Na2ZrF6 [P42/mnm] was studied in PBE, where its volume equals 16 A^3/atom. Experimentally, Na2ZrF6 (P21/c) has a volume of 13.34 Å³/atom (diffraction). Within HSE06, PdRb₂Sb₂ [Cmcm] is found to have a theoretical direct band gap of 1.67 eV. Sn₃Pt₂PdZr₃ [P3m1] was studied in r2SCAN, where its ΔHf equals -1.1 eV/atom. Al₂ZnCa₂N₄ [C2/c] was studied in r2SCAN, where its D_calc equals 3.80 g/cm³ and its cohesive energy Ec equals 4.66 eV/atom.